When Sn substituting for Si in HfNi4Si2 (space group P42/mnm) (1 in 8) is calculated with HSE, the near-Fermi-level density of states (DOS, window half-width ≈ 0.4 eV) is 0.499 states/eV per atom.

We ran r²SCAN on a neutral Cs vacancy in CsLiMgS2 (space group C2/m) (30-atom cell, from the pure elements) and found that its formation energy E_f is 3.9 eV.

When the Ni-Pt-Ag compound Ni₂PtAg₅ (space group Cmmm, #65) is calculated with SevenNet-l3i5 (machine-learned potential), the K0 is 141 GPa.

We ran GGA-PBEsol on the (0 0 1) surface of Mn₃Si₄ (manganese silicide) (space group I4/mmm, #139) (thickness t = 9.2 Å) and found that its E_surf is 2.5 J/m^2.

We ran HSE on In2AsSb (space group P4/nmm) and found that its computed energy gap is 0.0 eV. Experiment gives InAs0.50Sb0.50 (alloy, zinc blende, F-43m) a band gap of 0.11 eV (film, 5 K, magneto-infrared transmission).

When PbFCl-type HoSF (1 0 0) (thickness t = 5.6 Å) is calculated with HSE, the net magnetic moment μ is 1.3 μ_B/atom.

We ran rVV10 on BiI2Br (space group P1) and found that its V/N is 41 Å3/atom.

We ran GGA-PBEsol on the (1 0 1) surface of Ba₃Ti₂O₆ (barium titanium oxide) (space group I4/mmm, #139) (thickness t = 7.8 Å) and found that its E_surf is 0.9 J/m^2.

We ran GGA-PBEsol on the Ni-Co-Cu-Al compound Ni₆Co₃Cu₂Al (space group Immm, #71) and found that its E_f is -0.1 eV/atom.

We ran vdW-DF-C09 on a neutral H interstitial in BaBr2 (space group P31m) (27-atom cell, Br-rich) (remark: doubtful: it includes the strain energy of another functional's geometry) and found that its formation energy E_f is 1.9 eV.

When the (10-10) surface of rhombohedral Ni3Se2 (space group R32) (8.6 Å film) is calculated with MACE-MPA-0 (machine-learned potential), the E_surf is 0.8 J/m^2.

We ran HSE on the (0 1 0) surface of Sc-Zr-Rh compound Sc₅ZrRh₆ (space group Cmmm, #65) (thickness t = 20.2 Å) and found that its work function is 3.9 eV.